When TaMo2N3 (space group R32, no. 155) is calculated with r²SCAN, the volume is 10.3 Å³/atom.
Experimentally, CoGa (Pm-3m) has a formation enthalpy of -71 kJ/mol (B2). We ran DFT-LDA on B2 CoGa and found that its formation energy is -0.40 eV/atom.
We ran r²SCAN on CaPtGaAl2 (space group I4mm) and found that its resistivity from phonons at 300 K (in the basal plane) is 12.63 μΩ cm, its resistivity from phonons at 300 K (along c) is 11.39 μΩ cm, its electron-phonon coupling constant λ is 0.383 and its electrons' mean free path at 300 K is 10.55 nm.
When Pb4MgS5 (space group R-3m, no. 166) is calculated with PET-MAD-S 1.6 (machine-learned potential), the bulk modulus is 59 GPa.
When SrAg2PtGe (space group I4mm, no. 107) is calculated with GGA-PBEsol, the lowest optical phonon at the zone centre (negative if imaginary) is 80.65 cm⁻¹, the resistivity from phonons at 300 K (in the basal plane) is 24.73 μΩ cm, the resistivity from phonons at 300 K (along c) is 15.76 μΩ cm, the electron-phonon coupling constant λ is 0.418 and the electrons' mean free path at 300 K is 7.575 nm.
We ran PET-OMAD-S (machine-learned potential) on MgPb4Te3SSe (space group Cm) and found that its formation energy is -0.53 eV/atom.
We ran PBEsol+U on ZnAl2SeS3 (space group Cm) and found that its theoretical smallest direct gap is 2.585 eV.
As measured, Na2SeO4 (Fddd) has a volume of 13.94 Å³/atom (diffraction). When Na2SeO4 (space group I-42m) is calculated with PET-OMat-S (machine-learned potential), the volume is 18.3 Å³/atom.